DFT results

ZrMoWO$_{8}$ (space group Cm)
functional: GW (G0W0@r²SCAN)
median photon energy hν for optical transitions: 8.531 eV

fluorite plutonium dioxide, P$_\text{O}$ center, P doping level: 12.5%
functional: PBEsol+SOC
remark: doubtful
near-Fermi-level density of states (DOS, window half-width ≈ 0.4 eV): 1.155 states/eV per atom

FeCo2Ni2 (space group R-3m)
functional: SevenNet-l3i5 (machine-learned potential)
heat of formation: -0.02 eV per atom

lanthanum zirconate (space group Fd$\bar{3}$m), Br$_\text{O}$ center (next to 4 La), on 1 of 28 sublattice sites
functional: hybrid DFT (HSE06)
cell length a: 10.96 Å
doped-site bond distance d$_{avg}$, averaged over the 4 nearest neighbours: 2.794 Å
ΔV$_{atom}$/V$_{atom}$: 5.064 %

delafossite AgAlO2 (space group R-3m), Cu substituting for Al, 1 in 7
functional: PBEsol+SOC
theoretical width of the largest electronic gap close to E$_{F}$: 0.738 eV
theoretical energy of the lowest unoccupied state relative to the highest occupied state: 0.376 eV
experimental value: undoped AgAlO2 (R-3m): optical gap = 3.6 eV (powder, diffuse reflectance)

InGa$_{2}$TeSe$_{2}$ (space group P1), P$_\text{Se}$ center (site 4 of 4), on 1 of 12 sublattice sites
functional: PET-OMat-S+D3(BJ) (machine-learned potential)
substitution energy E$_{sub}$: 1.08 eV

indium(III) telluride (space group P1), nanosheet, 1-layer
functional: DFT (LDA)
VBM depth below vacuum: 5.24 eV

Ta5W (space group P4/mmm), (110) surface, 6.9 Å film
functional: HISS
WF: 4.99 eV

AuGaS$_{2}$ (space group Cc)
functional: rev-vdW-DF2
remark: doubtful: it includes the strain energy of another functional's geometry
heat of formation: -0.48 eV per atom

MgPd$_{4}$Sn$_{2}$(0001) surface (space group R$\bar{3}$m), 7.2 Å slab
functional: r²SCAN+SOC
WF: 4.29 eV

Ag2Au3Sn (space group C2)
functional: DFT (r2SCAN)
average volume per atom: 18.4 Å3/atom

Ta3Nb3W4Mo2 (space group I4/mmm)
functional: LAK
remark: doubtful: it includes the strain energy of another functional's geometry
heat of formation: -0.06 eV per atom

Ta2W2C3Si (space group C2/m), (010) surface, 7.7 Å film
functional: hybrid DFT (HSE06)
theoretical energy band gap: 0.00 eV

Zr$_{2}$Fe$_{3}$Ge (space group P6$_{3}$/mmc), neutral Zr$_\text{Fe}$ center, 36-atom simulation cell
functional: r²SCAN+rVV10
near-Fermi-level density of states (DOS, window half-width ≈ 0.4 eV): 0.552 states/eV per atom
spin polarization near the Fermi level: -4.54 %
net spin magnetisation per cell: 24.21 μB
largest local spin magnetic moment μ$_{spin}$: 2.410 μB

Mg$_{4}$IrRhGe$_{2}$(11$\bar{2}$0) surface (space group P$\bar{6}$m2), 4.3 Å slab
functional: DFT (r2SCAN)
WF: 3.83 eV

FeIrB(010) surface (space group Fdd2), 9.7 Å slab
functional: hybrid DFT (HSE06)
remark: doubtful: it includes the strain energy of another functional's geometry
surface energy γ: 1.91 J m-2

Ba6Au2Al (space group Fmmm), neutral Ba vacancy (9-fold site), 27-atom cell
functional: WC
near-Fermi-level density of states (DOS, window half-width ≈ 0.4 eV): 0.820 states/eV per atom

Cs$_{2}$KRbMg$_{2}$Cd$_{2}$Sb$_{4}$ (space group Fmm2)
functional: BEEF-vdW
Hill-averaged shear modulus G$_{H}$: 10.25 GPa
Young's modulus (Voigt–Reuss–Hill average): 25.64 GPa
highest Gamma-point phonon wavenumber of the calculated cell: 221.0 1/cm
ΔH$_{mix}$ relative to CsRbMgCdSb$_{2}$ (Pmm2) and CsKMgCdSb$_{2}$ (Pmm2): 0.039 meV per atom
Poisson's ratio (Voigt–Reuss–Hill average): 0.251
longitudinal sound velocity v$_{l}$ (polycrystalline): 2.676 km s⁻¹

InGaSe$_{2}$Te$_{2}$ (space group P1)
functional: PET-MAD-S 1.6+D3(BJ) (machine-learned potential)
bulk elastic modulus: 31 GPa

Al10GaInSb2As10 (space group Fmm2, orthorhombic)
functional: DFT (r2SCAN)
heat of formation: -0.52 eV per atom

Hf$_{5}$TaRu$_{6}$ (space group Immm)
functional: DFT (PBEsol)
min. optical phonon freq. at Γ (imag. as negative): 95.35 1/cm

RhGeTe (space group Pbca), (001) surface, 11.5 Å film
functional: HISS
theoretical minimum direct band gap: 1.100 eV

FeNi$_{3}$B$_{2}$ (space group Fmm2)
functional: DFT (PBEsol)
net magnetization: 0.30 Bohr magnetons per atom

La$_{3}$Pd(110) surface (space group Cmcm), 3.7 Å slab
functional: HSE12
WF: 2.53 eV

Hf$_{3}$Si$_{2}$ (space group P4/mbm)
functional: optB88-vdW
near-Fermi-level density of states (DOS, window half-width ≈ 0.4 eV): 0.671 states/eV per atom

Al5As2Sb3 (space group R3m), (11-20) surface, 6.3 Å film
functional: HISS
CBM depth below vacuum: 4.82 eV

La$_{2}$FeAlO$_{6}$ (space group I4/m), neutral Va$_\text{La}$ center, 40-site supercell, all Δμ = 0 relative to the elemental phases
functional: OFR2
remark: not the ground state; doubtful: it includes the strain energy of another functional's geometry
formation enthalpy: 8.97 eV

Y2NiF8 (space group C2/m), (110) surface, 5.5 Å film
functional: DFT (LDA)
VBM depth below vacuum: 5.89 eV

Ir$_{3}$PtGa$_{4}$ (space group P4/mmm), neutral Ga$_\text{Pt}$ center, 32-atom simulation cell
functional: DFT (PBEsol)
near-Fermi-level density of states (DOS, window half-width ≈ 0.4 eV): 0.328 states/eV per atom

Hf$_{3}$Au$_{5}$(110) surface (space group P4/mmm), 9.9 Å slab
functional: r²SCAN+rVV10
near-Fermi-level density of states (DOS, window half-width ≈ 0.2 eV): 0.426 states/eV per atom

Y3Au5 (space group P-62m), (10-10) surface, 18.9 Å film
functional: r²SCAN+SOC
remark: doubtful: it includes the strain energy of another functional's geometry
surface energy γ: 1.35 J m-2

InGa$_{2}$AlO$_{6}$(100) surface (space group C2/c), 9.3 Å slab
functional: vdW-DF2
remark: doubtful: it includes the strain energy of another functional's geometry
surface energy γ: 1.36 J m-2